Simulation summary

compound  symmetry  system  method  remark  result  lab value
hexagonal ordered Na0.5Li0.5S  P63/mmc  under uniaxial strain of +1.6% in the [1-100] direction, other dimensions fixed  RPBE  doubtful: the differences between the cells may be largely numerical noise or rounding  hole effective mass (harmonic mean over directions) 0.810 m0  -
Zn3InGaO6  R3m  -  PBE+D3(BJ)  -  calculated band gap 0.9 eV  Zn3InGaO6 (amorphous): optical gap 2.95 eV (298 K, nominal target composition, film Zn content differs, Tauc plot)
monoclinic ordered Ga0.5Al0.5As0.5P0.5  Pm  -  PBE  -  electron band mass 0.31 m0  -
PdAuSn8  C222  -1.6% biaxial strain in the (010) plane  rSCAN  doubtful  total energy per atom referenced to zero strain 3.186 meV/atom  -
trigonal ordered Hf0.5Zr0.5S2  P-3m1  under uniaxial strain of -2.4% in the [1-100] direction, other dimensions fixed  LDA  -  hole effective mass (harmonic mean over directions) 0.560 m0  -
monoclinic Al5BN3As3  Cm  external pressure of 3 GPa  LDA  -  average volume per atom 14 Å³ per atom  -
rhombohedral La4Ti3O12  R-3  -2.25% biaxial strain parallel to (0001), zero out-of-plane strain  PBEsol  doubtful  hole effective mass (harmonic mean over directions) 1.161 m0  -
tetragonal ZrTaC2  P4/mmm  (001) biaxial strain, ε = +0.8%  PET-MAD-S 1.6 (machine-learned potential)  -  average volume per atom 12 Å³ per atom  -
monoclinic IrPdNi2Si4  Pm  -  PBEsol  -  shortest Ni–neighbor distance in the first coordination shell 2.271 Å; maximum first-shell bond length around nickel 2.834 Å  -
W3MoSe5Te3  Pm  +1.8% shear strain between [010] and [001]  PBE+D3(BJ)  doubtful  electron band mass 0.54 m0  -
orthorhombic CsRbSnBrI5  Imm2  -  r2SCAN  -  average volume per atom 44 Å³ per atom  -
L12 CuAu3  -  at the lattice parameters of LiAu3  PBE  doubtful  DOS within ~0.2 eV of E_F 0.270 states/eV per atom; average electron speed at the Fermi level 9.016 10⁵ m/s  -
hexagonal ordered Ge0.5Si0.5O2  P-6m2  at the lattice parameters of HfSiO4  r2SCAN  -  electron band mass 0.37 m0  -
orthorhombic Ta2NbCN2  Imm2  -  PET-OMat-S (machine-learned potential)  -  bulk modulus K 284 GPa  -
orthorhombic TiVO4  Cmmm  -  PET-OMat-S (machine-learned potential)  -  average volume per atom 11 Å³ per atom  -
monoclinic In6N5As  Cm  -  PBEsol  -  DOS within ~0.4 eV of E_F 0.064 states/eV per atom  -
tetragonal RuWO5  I4mm  external pressure of 6 GPa  PBEsol  -  volumetric change -5.116 %  -
tetragonal ordered Ba0.5Sr0.5ZrO3  P4/mmm  +0.8% uniaxial strain parallel to [001]  PBEsol  -  average volume per atom 14 Å³ per atom  -
tetragonal In2GaAl3P6  P-4m2  (110) biaxial strain, ε = -3%  optB88-vdW  doubtful  electron band mass 0.30 m0  -
monoclinic ordered Hf0.5Ti0.5O2  P21  -  MACE-MPA-0+D3(BJ) (machine-learned potential)  -  heat of formation -3.5 eV per atom  HfTiO4 (orthorhombic alpha-PbO2 type, disordered, Pbcn): formation enthalpy -2034 kJ/mol, or -3.513 eV/atom (powder, 298 K, oxide-melt solution calorimetry with tabulated oxide enthalpies)
Fe7CoCr4O16  P-4m2  -  PBE+U  -  heat of formation -1.9 eV per atom  -
rhombohedral ordered Sn0.25Ge0.25Si0.5O2  R3m  -  PBE  -  calculated minimum direct energy gap 3.004 eV  -
V4Hf2C5  R-3m  -  PBEsol  -  average volume per atom 11 Å³ per atom  -
hexagonal ordered In0.5Al0.5N  P-6m2  -  LDA  -  heat of formation -0.6 eV per atom  -